DFT results

TiMoPtSi3 (Amm2) by r2SCAN -> computed bandgap energy 0.00 eV
ScGa2Sb3As6 (P3m1) by rev-vdW-DF2 -> near-Fermi-level density of states (DOS, window half-width ≈ 0.4 eV) 0.360 states/eV per atom
BeCu2GeS4 (Aem2) by SevenNet-0 (machine-learned potential) -> E_form -0.51 eV atom⁻¹
VInF3 (Pm-3m) by r2SCAN+rVV10 (remark: doubtful: it includes the strain energy of another functional's geometry) -> E_form -2.55 eV atom⁻¹
calcium ferrite-type CaAl2O4 (Pnma) by HSE06+BSE -> n at 589 nm including e–h interaction 1.885 [experiment: CaAl2O4 (P21/c): refractive index 1.643 (at 589 nm)]
zirconium silicon sulfide (ZrSiS) (P4/nmm), biaxially strained by -1% in the (110) plane by r2SCAN -> V/N 16.8 Å³ per atom [experiment: unstrained ZrSiS (P4/nmm): volume 16.86 Å³/atom (diffraction)]
Sc4PdPt2Ga (R-3m) by optB86b-vdW -> near-Fermi-level density of states (DOS, window half-width ≈ 0.2 eV) 0.606 states/eV per atom
Rh4AuMg3 (I4/mmm) by PBEsol -> V/N 14.7 Å³ per atom
inverse perovskite Sr3SnO, biaxially strained by -3% in the (001) plane by r2SCAN -> V/N 26.1 Å³ per atom
BaGa2Se4 (Cccm), +2.25% biaxial strain in the (010) plane, other dimensions held by PBEsol -> CBM effective mass 0.39 mₑ
MnGeO2 (Cmc2_1) by HSE06 -> computed smallest direct gap 2.880 eV, maximum local spin moment 4.473 μ_B
In3BP4 (Imm2) by HSE06 (remark: doubtful) -> computed bandgap energy 0.29 eV